First-principles data

DFT-PBEsol gives a nanosheet of ordered W0.5Mo0.5Se2 a valence band maximum below the vacuum level of 5.2 eV.

DFT-PBE predicts that the (11-20) surface of NbC [P63/mmc] (4.7 Å film) (remark: doubtful: it includes the strain energy of another functional's geometry) has a specific surface energy of 3.1 J m⁻². Experimentally, NbC (Fm-3m) has a mean surface energy of 2.35 J/m².

DFT-PBE gives Nb6SiC2N3 [Amm2] a mean atomic volume of 12 A^3/atom.

DFT (r2SCAN) gives a sheet of GeSb2Te4 [R3m] (2 layers) (remark: doubtful) a CBM depth below vacuum of 5.1 eV.

optB88-vdW predicts that a nanosheet of HfZrTaS6 [Cm] (2-layer stack) has an electron work function of 5.5 eV.

SevenNet-0 (machine-learned potential) gives Cd_In in indium(III) sulfide [R-3c] (sublattice concentration 1/12) a substitutional energy of 0.4 eV.

SCAN gives neutral Li_i in LiNbO3-type lithium tantalate (40-atom supercell, elemental reference states) (remark: doubtful: it includes the strain energy of another functional's geometry) an energy of formation of -0.1 eV.

DFT (LDA) gives a nanosheet of NbSnPtSe2S4 (remark: doubtful: it includes the strain energy of another functional's geometry) a mixing enthalpy ΔH_mix with respect to NbSnPtS6 and NbSnPtSe6 in the same 2D structure of 10.52 meV atom⁻¹.

DFT-PBEsol predicts that BaCa2F6 [P-3m1] has a stiffness matrix element C33 of 120.1 GPa and a stiffness matrix element C44 of 39.11 GPa.

WC predicts that TiCrB4 [P6/mmm] has a density of states within about 0.4 eV of the Fermi energy of 0.493 states/eV per atom, a degree of spin polarisation around EF of 43.86 % and a highest spin magnetic moment among all atomic sites of 1.344 μB.

DFT-PBE gives ordered SrHf0.5Ti0.5O3 [I4/m] (remark: doubtful: it includes the strain energy of another functional's geometry) an E_form of -3.3 eV per atom.

BLYP predicts that Ta_Ti in Ba2TiRuO6 [Fm-3m] (sublattice concentration 1/4) has a density of states within about 0.4 eV of the Fermi energy of 0.322 states/eV per atom, a degree of spin polarisation around EF of -53.10 %, a total spin magnetic moment of the cell of 6.872 μB and a highest spin magnetic moment among all atomic sites of 1.115 μB.

LAK predicts that a neutral Sb vacancy in BaPtSb [P-6m2] (24-atom cell) has a density of states within about 0.4 eV of the Fermi energy of 0.507 states/eV per atom.

DFT-PBEsol gives the (100) surface plane of η2-AlCu (d_slab = 5.9 Å) a ⟨dNN⟩ of 2.411 Å, a geometric slab thickness excluding atomic radii of 4.669 Å and a closest atom–atom distance of 2.373 Å.

GFN1-xTB (tight binding) gives ordered AlP0.5As0.5 [R3m] a mean atomic volume of 21 A^3/atom.

HSE06@PBE predicts that the (10-10) surface plane of wurtzite aluminum arsenide (d_slab = 10.5 Å) has a valence band maximum below the vacuum level of 5.7 eV. Experiment gives AlAs (F-43m) an ionisation energy of 6 eV.

WC predicts that the (010) surface of FeB4 [Pnnm] (7.9 Å film) has a total magnetic moment per atom of 0.1 μB/atom.

DFT-PBEsol predicts that LiNO2 [Imm2] has a calculated VBM–CBM gap of 2.0 eV.

DFT-PBE gives the (100) surface plane of AgCuIn4 [I422] (d_slab = 13.7 Å) a ⟨dNN⟩ of 2.805 Å, a geometric slab thickness excluding atomic radii of 12.49 Å and a closest atom–atom distance of 2.743 Å.

DFT-PBEsol gives the (10-10) surface plane of hexagonal close-packed lanthanum (d_slab = 6.3 Å) a ⟨dNN⟩ of 3.534 Å, a geometric slab thickness excluding atomic radii of 3.865 Å and a closest atom–atom distance of 3.534 Å.

PET-OMat-S (machine-learned potential) gives Ag6AsPS6 [R3] (remark: doubtful: it relaxed to a cell whose proportions differ from the given one's by over 8%) a bulk modulus B of 25 GPa.

DFT-PBEsol predicts that NbWO4 [Cmmm] has a mean atomic volume of 11 A^3/atom.

DFT (LDA) predicts that a (001)-cut slab of hafnium digermanide (approx. thickness 9 Å, Zr instead of the outermost Hf) has a density of states within about 0.2 eV of the Fermi energy of 0.364 states/eV per atom.

hybrid DFT (HSE06) gives neutral V_Hf in ordered PbHf0.5Ti0.5O3 [P4mm] (periodic cell with 40 atoms) (remark: doubtful) a calculated largest energy gap near the Fermi level of 1.713 eV.

DFT-PBE gives the (111) surface plane of L12 PtCu3 (d_slab = 4.3 Å) an electron work function of 5.0 eV.

MACE-MPA-0 (machine-learned potential) predicts that wurtzite indium(III) nitride [P63mc] has an E_form of 0.0 eV per atom. In experiments on InN (P63mc), the formation enthalpy is -4.2 kcal/mol (298 K).

DFT-PBEsol gives bismuth oxyselenide [I4/mmm] a lattice constant a of 3.874 Å and a c of 12.15 Å. When it is measured, a = 3.88, c = 12.16 Å (tetragonal layered).

DFT-PBEsol predicts that the (001) surface plane of G-phase MnAl12 (d_slab = 11.1 Å) has a specific surface energy of 1.3 J m⁻².

DFT-PBEsol gives the (010) surface plane of ordered Hf0.5Ti0.5Si2 [Amm2] (d_slab = 3.6 Å) an electron work function of 4.5 eV.

DFT-PBE predicts that the (100) surface plane of ordered In0.4Ga0.2Al0.4Sb [Imm2] (d_slab = 4.5 Å) has a valence band maximum below the vacuum level of 5.0 eV.

PBE+D3(BJ) predicts that a sheet of Ta2S5 [C2/m] (2 layers) has a ⟨dNN⟩ of 2.403 Å, a geometric thickness (center to center of the outermost atoms) of 10.15 Å and an average layer spacing d_avg of 5.549 Å.

HSE06+D3(BJ) gives the (010) surface of In2GaAs2Sb [Imm2] (12.9 Å film) a CBM depth below vacuum of 3.8 eV.